Calculated properties

| Crystal | Symmetry | System | Functional | Remark | Result | measured |
|---|---|---|---|---|---|---|
| rock-salt CaS | - | - | DFT (PBEsol) | - | highest zone-centre vibration of the computed cell 252.7 cm⁻¹ | - |
| AlBN2 | R3m | uniaxial strain ε = +1% along [0001] | DFT (PBEsol) | - | mean transverse strain -0.158 % | - |
| RbN2 | I4/mmm | in the RbO2 lattice | r2SCAN meta-GGA | - | density of states within about 0.2 eV of the Fermi level 0.569 states/eV per atom; mean Fermi velocity 3.779 10⁵ m/s; Drude plasma energy (mean over directions) 3.778 eV; Drude plasma energy (in the basal plane) 3.298 eV; Drude plasma energy (along c) 4.590 eV; resistivity times mean free path, ρλ (mean over directions) 15.42 10⁻¹⁶ Ω m² | - |
| TaNi2Ga | Fm-3m | - | DFT (PBEsol) | - | density of states within about 0.2 eV of the Fermi level 0.544 states/eV per atom; mean Fermi velocity 3.688 10⁵ m/s; shear modulus (Hill average) 45.58 GPa; Young's modulus (Hill average) 127.7 GPa; elastic constant C11 234.3 GPa; elastic constant C12 205.3 GPa | - |
| ordered Nb0.5Ta0.5Ru | Fm-3m | - | DFT (PBEsol) | without LO-TO splitting | highest zone-center phonon frequency 150 cm-1 | - |
| MoTiGe2Si2 | F222 | - | DFT (PBEsol) | - | volume 14.3 Å³/atom | - |
| TaWMoRu | F-43m | - | MACE-MPA-0 (machine-learned potential) | without LO-TO splitting | highest zone-center phonon frequency 214 cm-1 | - |
| CaZn2P2 | P-3m1 | - | r²SCANh | - | theoretical smallest direct gap 2.079 eV | - |
| NiAg3 | P-6m2 | - | EAM (force field) | - | lowest optical phonon at the zone centre (negative if imaginary) 53.19 cm⁻¹ | - |
| HfMoCO | P3m1 | - | DFT (PBEsol) | - | lowest optical phonon at the zone centre (negative if imaginary) 138.8 cm⁻¹; resistivity from phonons at 300 K (in the basal plane) 41.81 μΩ cm; resistivity from phonons at 300 K (along c) 624.0 μΩ cm; electron-phonon coupling constant λ 0.567; electrons' mean free path at 300 K 4.718 nm | - |
| A15 Ta3Au | - | - | r2SCAN meta-GGA | - | volume 17.7 Å³/atom | volume 17.78 Å³/atom (diffraction) |
| B2PSb | R3m | uniaxial strain ε = -1.5% along [0001] | DFT (PBEsol) | - | lattice constant a 3.459 Å; lattice constant c 16.74 Å; density 5.007 g/cm³; mean distance to the nearest neighbour 2.017 Å; shortest distance from B to its first shell of neighbours 1.911 Å; longest distance from B to its first shell of neighbours 2.250 Å | - |
| rock-salt LaTe | Fm-3m | - | DFT (PBEsol) | - | lattice constant a 6.390 Å; density 6.785 g/cm³; mean distance to the nearest neighbour 3.195 Å | a = 6.429 Å (NaCl type), density 6.68 g/cm³ (cubic, theoretical density) |
| ordered Ta0.5Nb0.5Mo | P2/m | - | DFT (PBEsol) | - | lowest optical phonon at the zone centre (negative if imaginary) 148.3 cm⁻¹; electron-phonon coupling constant λ 0.309; electrons' mean free path at 300 K 13.67 nm | - |
| SiC | P3m1 | [1-100] axis strained by +2%, remaining dimensions unchanged | DFT (PBEsol) | - | mean distance to the nearest neighbour 1.803 Å; shortest distance from Si to its first shell of neighbours 1.891 Å; longest distance from Si to its first shell of neighbours 1.929 Å | - |
| In3P2As | P3m1 | - | DFT (PBEsol) | - | volume 26.3 Å³/atom | - |